DFT results

compound & space group & system & theory & remark & result & observed \\
\hline
orthorhombic PbTe$_4$Zr & Cmc2$_1$, #36 & at a pressure of 1.5 GPa & r²SCAN+rVV10 & doubtful: the gap is so narrow that the bands may be crossed or inverted & calculated band gap E$_g$ 0.13 eV & - \\
tetragonal AsIn$_7$Sb$_6$ & I$\bar{4}$m2, #119 & - & r2SCAN & - & cell parameter a 4.599 Å; lattice constant c 45.31 Å; calculated density 5.577 g/cm^3; nearest-neighbor distance averaged over all atoms 2.804 Å & - \\
tetragonal InSc$_2$Zr & P4/mmm, #123 & - & MS0 & - & calculated band gap E$_g$ 0.00 eV & - \\
orthorhombic GaHf$_3$MnSb$_2$Zr$_2$ & Amm2, #38 & spin-paired calculation & PBEsol & - & volume per atom 20.2 Å³/atom & - \\
Ta2TiSiC4 & P3m1 & P3m1 order with 10% unlike pairs & MACE-MPA-0 (machine-learned potential) & - & volume per atom 12.9 Å³/atom & - \\
LuBr3 & P63/m & - & LDA & doubtful & orientationally averaged effective hole mass (harmonic average) 0.617 m_0 & - \\
Ta2IrAl5 & C2/m & +3.6% uniaxial strain along [010] & r2SCAN & - & mean density of states in a window of roughly ±0.2 eV centred on E$_F$ 0.506 states/eV per atom; strain energy per atom 13.24 meV per atom; longitudinal stress in uniaxial tension (+) or compression (−) 7.212 GPa & - \\
tetragonal CoIrMo$_4$Si$_2$ & P$\bar{4}$m2, #115 & - & r2SCAN & - & net magnetization 0.20 μB/atom & - \\
Zr4Se5S3 & Pm & - & r²SCAN+D3(BJ) & - & calculated minimum direct band gap 0.785 eV & - \\
orthorhombic NiPt$_2$Zn & Pmmm, #47 & spin-paired calculation & mBEEF & - & volume per atom 13.3 Å³/atom & - \\
monoclinic KOTl & C2/m, #12 & uniaxial [100] strain of +0.8% & N12 & - & orientationally averaged effective hole mass (harmonic average) 1.721 m_0 & - \\
monoclinic NiPd$_2$RuSi$_4$ & Pm, #6 & uniaxial [010] strain of +1% & PBEsol & - & mean density of states in a window of roughly ±0.2 eV centred on E$_F$ 0.245 states/eV per atom; strain energy per atom 0.577 meV per atom; longitudinal stress in uniaxial tension (+) or compression (−) 1.168 GPa & - \\
orthorhombic yttrium(III) sulfide (Y$_2$S$_3$) & Fddd, #70 & - & CHGNet 0.3.0 (machine-learned potential) & - & volume per atom 26.5 Å³/atom & Y2S3 (P21/m): volume 23.57 Å³/atom (293 K, diffraction) \\
monoclinic N$_4$Sc$_3$W & P2/c, #13 & - & PET-OMat-S (machine-learned potential) & - & enthalpy of formation -1.57 eV/atom & - \\
orthorhombic HfO$_8$SiSn$_2$ & Pmmn, #59 & - & PBEsol & - & enthalpy of formation -2.36 eV/atom & - \\
BaSnCuSe3 & P21/m & +2% biaxial strain in the (010) plane, other dimensions held & HSE06 & - & calculated band gap E$_g$ 0.00 eV & - \\
PbZnTe2 & C2/m & - & SevenNet-0 (machine-learned potential) & - & B$_0$ 21 GPa & - \\
indium gallium aluminum phosphide In$_2$GaAlP$_4$ & R3m & +1.6% (0001) biaxial strain, out-of-plane dimension fixed & GFN1-xTB (tight binding) & - & strain energy per atom 5.822 meV per atom; avg. in-plane stress (+ = tension) 2.371 GPa & - \\
Fe2Co2Cu5Au3 & Cm & -1.5% biaxial strain in the (001) plane & HSE06 & - & net magnetization 0.86 μB/atom & - \\
tetragonal Au$_4$GeZn$_4$ & I4/mmm, #139 & - & HSE12s & - & volume per atom 16.5 Å³/atom & - \\
monoclinic FePSe & P2$_1$/c, #14 & under uniaxial strain of +1.5% in the [001] direction, other dimensions fixed & GAM & doubtful: the gap is so narrow that the bands may be inverted & orientationally averaged effective hole mass (harmonic average) 0.924 m_0 & - \\
tetragonal Al$_{10}$Cu$_2$MoW$_3$ & P4/mmm, #123 & (001) plane strained biaxially by -1% & r2SCAN & - & volume per atom 14.2 Å³/atom & - \\
TiNbMoAl2 & P-1 & +2% uniaxial strain along [001], other dimensions held & r2SCAN & - & nearest-neighbor distance averaged over all atoms 2.678 Å; smallest first-neighbour distance of aluminum 2.649 Å; longest Al bond length in the first coordination shell 3.207 Å & - \\
cubic Mo$_3$Pd & Pm$\bar{3}$n, #223 & cell parameters taken from Nb$_3$Pd & PBEsol & - & B$_0$ 154 GPa & - \\